Computed values

Formula & Symmetry & System & Theory & Result & expt. \\
\hline
monoclinic Ge4S5Te3 & Pm & lattice fixed to that of Hf4S5Te3 & PBE+D3(BJ) & average DOS within approximately ±0.4 eV of the Fermi level 0.388 states/eV per atom & - \\
Co2FeAl & Cmcm & - & LDA & average DOS within approximately ±0.4 eV of the Fermi level 0.466 states/eV per atom; degree of spin polarisation around EF -1.12 %; maximum local spin moment 2.865 μB & CoFe0.5Al0.5 (Pm-3m): ordered moment = 2.68 μB (film, 10 nm, for Fe, 300 K, XMCD sum rules) \\
orthorhombic HfN2Nb & Imma & - & PBEsol & average DOS within approximately ±0.4 eV of the Fermi level 0.367 states/eV per atom & - \\
orthorhombic As2Mn2PtRu & Pmn21 & lattice fixed to that of Mn2RuPtP2 & optB88-vdW & average DOS within approximately ±0.4 eV of the Fermi level 0.509 states/eV per atom; degree of spin polarisation around EF -21.23 %; maximum local spin moment 2.948 μB & - \\